DFT results

When rhombohedral ordered Ba₀.₂Ca₀.₈Se in R3̄m, no. 166 is calculated with hybrid DFT (HSE06), the computed band gap is 2.65 eV.
We ran strained cells' levels (r2SCAN, without spin-orbit coupling) on trigonal BiCdTeI₃ in P3m1, no. 156 (temperature: 900, bands: hse06, carriers: electrons, doping: 19) and found that its electrons' deformation potential is 3.6 eV.
We ran r2SCAN+rVV10 on MgSnN2 in Pna21 and found that its lattice thermal conductivity along a at 300 K by the Boltzmann equation in r2SCAN is 43.74 W/(m K), its lattice thermal conductivity along b at 300 K by the Boltzmann equation in r2SCAN is 41.98 W/(m K), its lattice thermal conductivity along c at 300 K by the Boltzmann equation in r2SCAN is 49.32 W/(m K), its free path beyond which half of the heat is carried at 300 K by the Boltzmann equation in r2SCAN is 377.5 nm, its mean lattice thermal conductivity with one isotope of each element at 300 K by the Boltzmann equation in r2SCAN is 49.97 W/(m K) and its share of the heat-carrying phonons' scattering that is by four-phonon collisions at 300 K by the Boltzmann equation in r2SCAN is 2.5 %.
We ran r2SCAN, from the Fermi surface on tetragonal Ho₁₄Ni₃Ga₃ in P4₂/nmc, no. 137 and found that its mean plasma frequency is 1.24 eV.
We ran r2SCAN+rVV10 on HgGaAlSiAs4 in Pc and found that its lattice thermal conductivity along a at 300 K by the Boltzmann equation in r2SCAN is 6.39 W/(m K), its lattice thermal conductivity along b at 300 K by the Boltzmann equation in r2SCAN is 5.07 W/(m K), its lattice thermal conductivity along c at 300 K by the Boltzmann equation in r2SCAN is 4.58 W/(m K), its free path beyond which half of the heat is carried at 300 K by the Boltzmann equation in r2SCAN is 332.2 nm, its mean lattice thermal conductivity with one isotope of each element at 300 K by the Boltzmann equation in r2SCAN is 5.38 W/(m K) and its share of the heat-carrying phonons' scattering that is by four-phonon collisions at 300 K by the Boltzmann equation in r2SCAN is 16.5 %.
When tetragonal CaPdSi₃ in I4mm, no. 107 is calculated with DFT (PBEsol), the magnetic moment is 0.00 μB/atom.
We ran DFT (r2SCAN) on the (013) orthorhombic CaAg₂Si₂ surface in Pmma, no. 51 and found that its work function is 3.98 eV.
We ran r2SCAN with independent particles and HSE06's gap, at long wavelengths on orthorhombic Ba₃Cu₂O₆ in Cmmm, no. 65 and found that its long-wave birefringence by independent particles is 0.582 and its long-wave refractive index by independent particles is 2.29.
We ran DFT (r2SCAN) on LiNi2Al in I4/mmm and found that its density is 5.65 g/cm³, its energy above competing phases is 22 meV/atom, its cohesive energy is 3.97 eV/atom and its states at Fermi level is 0.34 per eV per atom.
When langbeinite K₂Ni₂(SO₄)₃ is calculated with r2SCAN+U (remark: the magnetic order is undecided), the largest atomic moment is 1.75 μB, the magnetisation is 0.00 T and the lead of parallel spins over the best other order is -2 meV per magnetic atom. In experiments on it, the ordered moment is 2.44 μB (cubic langbeinite, single crystal, for Ni, 0.7 K, pulsed-field magnetization up to 60 T).
When the (101) triclinic RuMo₂Se₄ surface in P1̄, no. 2 is calculated with r2SCAN+rVV10, the surface energy is 0.59 J/m2.
When rhombohedral ordered W₀.₅Mo₀.₅BO₃ in R3̄, no. 148 (temperature: 300) is calculated with r2SCAN+U (remark: without scattering by spins), the lattice thermal conductivity in its best direction at 300 K by the Boltzmann equation in r2SCAN+U is 31.90 W/(m K), the mean lattice thermal conductivity with one isotope of each element at 300 K by the Boltzmann equation in r2SCAN+U is 30.85 W/(m K), the lattice thermal conductivity along a at 300 K by the Boltzmann equation in r2SCAN+U is 31.90 W/(m K), the lattice thermal conductivity along b at 300 K by the Boltzmann equation in r2SCAN+U is 31.90 W/(m K) and the lattice thermal conductivity along c at 300 K by the Boltzmann equation in r2SCAN+U is 25.37 W/(m K).
When cubic Li₄Mg₄Pt₃AuIn₄ in P4̄3m, no. 215 is calculated with DFT (PBEsol), the formation energy is -0.60 eV/atom.
When cubic manganese chromite in Fd3̄m, no. 227 (temperature: 300, grain: 20) is calculated with hybrid DFT (HSE06) (remark: without scattering by spins), the lattice thermal conductivity in its best direction at 300 K by the Boltzmann equation in HSE06 is 37.05 W/(m K), the mean lattice thermal conductivity with one isotope of each element at 300 K by the Boltzmann equation in HSE06 is 37.42 W/(m K), the lattice thermal conductivity along a at 300 K by the Boltzmann equation in HSE06 is 37.05 W/(m K), the lattice thermal conductivity along b at 300 K by the Boltzmann equation in HSE06 is 37.05 W/(m K) and the lattice thermal conductivity along c at 300 K by the Boltzmann equation in HSE06 is 37.05 W/(m K).
We ran DFT (r2SCAN) on the (310) orthorhombic LaOS surface in Cmce, no. 64 and found that its surface energy is 0.81 J/m2.
When RaTcO3 in P63/mmc is calculated with hybrid DFT (HSE06), the computed least direct gap is 3.16 eV.
When tetragonal ordered PtSe₀.₅S₀.₅ in P4̄m2, no. 115 is calculated with DFT (r2SCAN), the volume is 20.2 Å³/atom.
We ran r2SCAN+rVV10 on rhombohedral Li₁₇Mg₅Pd₇Ge₇Te₄ in R3m, no. 160 (wavelength: 633, thickness: 10) and found that its redness a* is 33, its yellowness b* is -18, its chroma C* is 37, its share of sunlight that a flat surface absorbs is 45 %, its transmittance of daylight through a film 10 nm thick is 84 % and its width of the hyperbolic range of photon energy is 0.03 eV.
We ran G0W0 from r2SCAN on tetragonal KTeO₃ in I4, no. 79 (gap: G0W0) and found that its computed least direct gap by G0W0, before the exciton is 2.99 eV.
When In4Se3S2 in C2/m is calculated with r2SCAN+rVV10, the density is 5.76 g/cm³, the energy above competing phases is 58 meV/atom, the cohesive energy is 3.39 eV/atom and the states at Fermi level is 0.22 per eV per atom.
When orthorhombic LaYAl₂O₆ in Pmn2₁, no. 31 is calculated with hybrid DFT (HSE06), the computed band gap is 6.37 eV.
We ran hybrid DFT (HSE06) on monoclinic Dy₆WO₁₂ in P2₁/c, no. 14 (remark: 4f levels left out) and found that its computed band gap is 4.32 eV.
When the (110) surface of Ag2SiTe2Se in Cmc21 is calculated with DFT (r2SCAN), the surface energy is 0.20 J/m2.
When monoclinic K₃AgAl₄O₈ in P2₁/c, no. 14 is calculated with hybrid DFT (HSE06), the computed band gap is 4.07 eV.
We ran hybrid DFT (HSE06) on rhombohedral Gd₃InO₆ in R3̄, no. 148 and found that its computed least direct gap is 5.20 eV.
When tetragonal titanium monoxide in I4/mmm, no. 139 is calculated with r2SCAN+U, the formation energy is -2.50 eV/atom. Experiment gives TiO (α) a formation enthalpy of -519 kJ/mol (298 K).
We ran DFT (r2SCAN) on trigonal Sc₂TaC₂N in P3̄m1, no. 164 and found that its formation energy is -1.26 eV/atom.
We ran isotropic Eliashberg theory in r2SCAN on Sc4ZrP5 in P63/mmc (spin-orbit: if heavy) and found that its superconducting temperature by isotropic Eliashberg theory is 8.0 K.
When the (01-18) surface of Cs2BaW2O8 in R-3m is calculated with DFT (r2SCAN), the surface energy is 0.27 J/m2.
When rhombohedral Th₂CN in R3̄m, no. 166 is calculated with isotropic Eliashberg theory in PBEsol, with spin-orbit coupling, the superconducting temperature by isotropic Eliashberg theory, with spin-orbit coupling is 17.2 K.
When wurtzite CdSe in P63mc (temperature: 300) is calculated with Boltzmann equation in r2SCAN, the mean lattice thermal conductivity at 300 K by the Boltzmann equation in r2SCAN is 6.72 W/(m K), the lattice thermal conductivity in its worst direction at 300 K by the Boltzmann equation in r2SCAN is 6.43 W/(m K), the ratio of the best direction's lattice thermal conductivity to the worst's at 300 K by the Boltzmann equation in r2SCAN is 1.13, the mean width of the phonons, as a share of their frequency, in r2SCAN at 300 K is 2.9 % and the share of the lattice thermal conductivity that is tunnelling between modes at 300 K by the Boltzmann equation in r2SCAN is 0.92 %. When it is measured, the thermal conductivity is 0.09 W/(cm K) (wurtzite, 300 K).
When the (0001) hexagonal Ti₇Al surface in P6̄m2, no. 187 is calculated with DFT (r2SCAN), the surface energy is 2.09 J/m2.